DFT results

Formula & Space group & System & Functional & Remark & Result & lab value \\
\hline
GeSi2O6 & C2, #5 & - & GGA-PBEsol & - & shortest O nearest-neighbour distance 1.623 Å; first-shell O bond distance (max.) 1.745 Å & - \\
Mn2PBr & P-6m2 & - & rev-vdW-DF2 & - & net magnetic moment μ 1.38 μB/atom & - \\
WSi2 (tungsten disilicide) & P6/mmm, #191 & - & PW91 & - & density of states within about 0.2 eV of the Fermi energy 0.425 states/eV per atom; ⟨v_F⟩ 8.351 10⁵ m/s & - \\
VMn3O6 & Cmmm, #65 & - & PBE+U & - & formation energy from the elements -2.00 eV/atom & - \\
Ga5AlAs6 & C222, #21 & +2% isotropic strain within the (001) plane & GGA-PBE & - & length of lattice vector a 5.878 Å; b 17.63 Å; lattice parameter c 5.660 Å; mass density 4.672 g/cm3; average nearest-neighbor distance 2.510 Å; shortest Al nearest-neighbour distance 2.502 Å & - \\
Mo6TlTe8 & R-3, #148 & - & r²SCAN & - & density of states within about 0.4 eV of the Fermi energy 0.373 states/eV per atom & - \\
Ti3Ta2Ru4Cu & P4mm, #99 & -0.8% isotropic strain within the (001) plane & GGA-PBEsol & - & mean atomic volume 14.5 A^3/atom & - \\
SnTeO5 & Amm2 & - & r²SCAN & doubtful & density of states within about 0.2 eV of the Fermi energy 0.068 states/eV per atom & - \\
GeSi7 & Pmm2, #25 & - & PET-OMAD-S (machine-learned potential) & - & lowest zone-center optical phonon frequency (negative if imaginary) 100.1 cm^-1 & - \\
rock-salt LaAs & Fm-3m & -0.5% biaxial strain in the (110) plane & PBE+D4 & - & calculated band gap 0.00 eV & - \\
W3MoSe8 & Pmm2, #25 & - & HSE06@PBE & - & calculated band gap 1.24 eV & - \\
TaSnC2 & P-4m2, #115 & - & r²SCAN & - & DOS(E_F) 0.379 states/eV per atom; ⟨v_F⟩ 5.529 10⁵ m/s & - \\
BaPtO2 & R-3m, #166 & - & GGA-PBE & - & mass density 6.319 g/cm3; average nearest-neighbor distance 2.070 Å; length of lattice vector a 4.450 Å; lattice parameter c 16.75 Å; ⟨d_NN⟩ (Ba site, 6-fold coordination) 2.737 Å & - \\
Ba3Mo2O7 & I4/mmm, #139 & -3% (110) biaxial strain, out-of-plane dimension fixed & GGA-PBE & - & calculated band gap 0.00 eV & - \\
Ti2CrN3 & P-3m1, #164 & under uniaxial strain of +1.5% in the [0001] direction & SevenNet-0 (machine-learned potential) & - & E(ε) − E(0) 1.348 meV/atom; tension-positive uniaxial stress 2.973 GPa & - \\
Ni2In & P6_3/mmc, #194 & with the lattice vectors of Cu2In & GGA-PBEsol & doubtful & density of states within about 0.2 eV of the Fermi energy 0.811 states/eV per atom & - \\
AuCo2Sn & P-6m2, #187 & NM calculation & LAK & doubtful & density of states within about 0.4 eV of the Fermi energy 1.233 states/eV per atom & - \\
In2GeSiO7 & Cm, #8 & +1.6% (100) biaxial strain, out-of-plane dimension fixed & GGA-PBEsol & - & E(ε) − E(0) 5.338 meV/atom; avg. in-plane stress (+ = tension) 4.629 GPa & - \\
Ge (germanium) & P4_32_12, #96 & under uniaxial strain of +1.5% in the [110] direction & Tersoff (force field) & - & mean atomic volume 21.9 A^3/atom & unstrained Ge (P43212): volume = 20.45 Å³/atom (diffraction) \\
Sb2Te3 & R-3m & +3% biaxial strain in the (0001) plane, other dimensions held & r²SCAN+rVV10 & - & E(ε) − E(0) 16.60 meV/atom; avg. in-plane stress (+ = tension) 2.536 GPa & - \\
FePtNi2 & Pmm2, #25 & -3% isotropic strain within the (001) plane & EAM (force field) & - & mean atomic volume 11.5 A^3/atom & - \\
CrFeAl2Ge2 & P-4m2, #115 & +3% (100) biaxial strain, out-of-plane dimension fixed & GGA-PBEsol & - & net magnetic moment μ 0.50 μB/atom & - \\
Ni7Al2Ge2 & P-6m2 & -1.5% biaxial strain in the (0001) plane & MACE-MPA-0 (machine-learned potential) & - & E(ε) − E(0) 7.014 meV/atom; avg. in-plane stress (+ = tension) -6.162 GPa & - \\
Sr2HfRuO6 & P4/mmm, #123 & - & GGA-PBEsol & not the ground state & density of states within about 0.2 eV of the Fermi energy 0.389 states/eV per atom; spin polarization ratio near the Fermi energy 12.62 % & - \\